First-principles data

We ran r2SCAN+rVV10 on Na3Mn2BiO6 (C2/m) and found that its largest spin moment on one atom is 3.652 μB.
We ran TASK on CuV2O6 (P-1) and found that its largest spin moment on one atom is 0.652 μB. Experiment gives CuV2O6 (P-1) an ordered moment of 0.7 μB (triclinic, for Cu, 0 K, powder neutron diffraction with NMR extrapolation).
We ran SCAN+rVV10 on MnCO3 (P2/c) (up-up-down magnetic order) and found that its largest spin moment on one atom is 4.555 μB and its energy relative to the parallel start is -11.56 meV per Mn atom. Measurements on MnCO3 (calcite, R-3c) find an ordered moment of 5 μB (for Mn).
We ran hybrid DFT (HSE06) on CrPd2O6 (C2/m) (AFM, alternating (110) planes) and found that its largest spin moment on one atom is 2.016 μB.
We ran DFT (r2SCAN) on LuCoF5 (C2/c) and found that its largest spin moment on one atom is 2.772 μB.
When C12H10CuN12 (P-1) is calculated with HSE06+D3(BJ), the largest spin moment on one atom is 0.748 μB.
We ran DFT (r2SCAN) on V3S2Se4 (P3m1) (with the lattice vectors of Mo3S2Se4) and found that its largest spin moment on one atom is 1.027 μB.
We ran TASK on fergusonite GdNbO4 and found that its largest spin moment on one atom is 6.749 μB.